- hexagonal CdS: PBEsol on HSE06 bands + spin-orbit coupling hole mobility at 300 K (in the basal plane) 25.85 cm²/(V s), hole mobility at 300 K (along c) 19.55 cm²/(V s), hole mobility at 300 K (in the strained plane, on average) 25.85 cm²/(V s), hole mobility at 300 K (normal to the strained plane) 19.55 cm²/(V s) [lab value: hole mobility 15 cm²/(V s) (in the basal plane, 295 K, drift mobility, time of flight), hole mobility 50 cm²/(V s) (wurtzite, 300 K), hole mobility 50 cm²/(V s) (hexagonal, 300 K, highest reported)]
- wurtzite CdSe: PBEsol on HSE06 bands + spin-orbit coupling hole mobility at 300 K (in the basal plane) 40.21 cm²/(V s), hole mobility at 300 K (along c) 33.39 cm²/(V s), hole mobility at 300 K (along the stress) 40.21 cm²/(V s), hole mobility at 300 K (across the stress, on average) 36.80 cm²/(V s) [lab value: hole mobility 50 cm²/(V s) (300 K)]
- rhombohedral ordered Mg₀.₅Zn₀.₅S₀.₅Se₀.₅ (space group R3m): PBEsol on HSE06 bands + spin-orbit coupling (remark: doubtful) hole mobility at 300 K (in the basal plane) 70.36 cm²/(V s), hole mobility at 300 K (along c) 6.296 cm²/(V s), hole mobility at 300 K (in the strained plane, on average) 38.33 cm²/(V s), hole mobility at 300 K (normal to the strained plane) 70.36 cm²/(V s)
- trigonal ordered Mg₀.₅Zn₀.₅S (space group P3m1): PBEsol on HSE06 bands + spin-orbit coupling hole mobility at 300 K (in the basal plane) 22.14 cm²/(V s), hole mobility at 300 K (along c) 10.59 cm²/(V s), hole mobility at 300 K (in the strained plane, on average) 22.14 cm²/(V s), hole mobility at 300 K (normal to the strained plane) 10.59 cm²/(V s)
- InGaAlAs3 (space group P3m1): PBEsol on HSE06 bands + spin-orbit coupling hole mobility at 300 K (in the basal plane) 498.0 cm²/(V s), hole mobility at 300 K (along c) 88.26 cm²/(V s), hole mobility at 300 K (along the stress) 88.26 cm²/(V s), hole mobility at 300 K (across the stress, on average) 498.0 cm²/(V s)
- tetragonal In₂AlBN₄ (space group I4̄): PBEsol on HSE06 bands + spin-orbit coupling hole mobility at 300 K (in the basal plane) 44.88 cm²/(V s), hole mobility at 300 K (along c) 33.53 cm²/(V s), hole mobility at 300 K (along the stress) 44.88 cm²/(V s), hole mobility at 300 K (across the stress, on average) 39.21 cm²/(V s)
- tetragonal ordered MgS₀.₅Se₀.₅ (space group P4̄m2): PBEsol on HSE06 bands + spin-orbit coupling (remark: doubtful) hole mobility at 300 K (in the basal plane) 17.20 cm²/(V s), hole mobility at 300 K (along c) 9.099 cm²/(V s), hole mobility at 300 K (along the stress) 9.099 cm²/(V s), hole mobility at 300 K (across the stress, on average) 17.20 cm²/(V s)
- tetragonal ordered In₀.₅Ga₀.₅N (space group I4̄2d): PBEsol on HSE06 bands + spin-orbit coupling hole mobility at 300 K (in the basal plane) 66.68 cm²/(V s), hole mobility at 300 K (along c) 73.33 cm²/(V s), hole mobility at 300 K (in the strained plane, on average) 66.68 cm²/(V s), hole mobility at 300 K (normal to the strained plane) 73.33 cm²/(V s)
- rhombohedral InTe (space group R3m): PBEsol on HSE06 bands + spin-orbit coupling hole mobility at 300 K (in the basal plane) 156.2 cm²/(V s), hole mobility at 300 K (along c) 724.1 cm²/(V s), hole mobility at 300 K (in the strained plane, on average) 156.2 cm²/(V s), hole mobility at 300 K (normal to the strained plane) 724.1 cm²/(V s) [lab value: InTe (I4/mcm): hole mobility 35 cm²/(V s) (single crystal, 7.5e+19 carriers per cm³, in the basal plane, 300 K, Hall mobility, Hall effect and resistivity along [110]), hole mobility 10 cm²/(V s) (single crystal, 7.5e+19 carriers per cm³, 300 K, Hall mobility, Hall effect and resistivity along c), hole mobility 150 cm²/(V s)]
- SiP (space group P-3m1): PBEsol on HSE06 bands + spin-orbit coupling hole mobility at 300 K (in the basal plane) 99.31 cm²/(V s), hole mobility at 300 K (along c) 563.2 cm²/(V s), hole mobility at 300 K (in the strained plane, on average) 99.31 cm²/(V s), hole mobility at 300 K (normal to the strained plane) 563.2 cm²/(V s)
- 2H-WS₂: PBEsol on HSE06 bands + spin-orbit coupling hole mobility at 300 K (in the basal plane) 1002 cm²/(V s), hole mobility at 300 K (along c) 604.1 cm²/(V s), hole mobility at 300 K (along the stress) 1002 cm²/(V s), hole mobility at 300 K (across the stress, on average) 803.2 cm²/(V s)
- GaAl2PAs2 (space group P3m1): PBEsol on HSE06 bands + spin-orbit coupling hole mobility at 300 K (in the basal plane) 493.3 cm²/(V s), hole mobility at 300 K (along c) 76.82 cm²/(V s), hole mobility at 300 K (in the strained plane, on average) 493.3 cm²/(V s), hole mobility at 300 K (normal to the strained plane) 76.82 cm²/(V s)
- trigonal HfSiC₂ (space group P3m1): PBEsol on HSE06 bands + spin-orbit coupling hole mobility at 300 K (in the basal plane) 36.58 cm²/(V s), hole mobility at 300 K (along c) 20.42 cm²/(V s), hole mobility at 300 K (along the stress) 20.42 cm²/(V s), hole mobility at 300 K (across the stress, on average) 36.58 cm²/(V s)
- trigonal MgCdZnS₃ (space group P3m1): PBEsol on HSE06 bands + spin-orbit coupling hole mobility at 300 K (in the basal plane) 22.59 cm²/(V s), hole mobility at 300 K (along c) 1.626 cm²/(V s), hole mobility at 300 K (in the strained plane, on average) 22.59 cm²/(V s), hole mobility at 300 K (normal to the strained plane) 1.626 cm²/(V s)
- rhombohedral AlBN₂ (space group R3m): PBEsol on HSE06 bands + spin-orbit coupling hole mobility at 300 K (in the basal plane) 53.84 cm²/(V s), hole mobility at 300 K (along c) 11.51 cm²/(V s), hole mobility at 300 K (along the stress) 11.51 cm²/(V s), hole mobility at 300 K (across the stress, on average) 53.84 cm²/(V s)
- trigonal ordered In₀.₅Ga₀.₅S₀.₅Se₀.₅ (space group P3m1): PBEsol on HSE06 bands + spin-orbit coupling hole mobility at 300 K (in the basal plane) 25.54 cm²/(V s), hole mobility at 300 K (along c) 175.4 cm²/(V s), hole mobility at 300 K (in the strained plane, on average) 25.54 cm²/(V s), hole mobility at 300 K (normal to the strained plane) 175.4 cm²/(V s)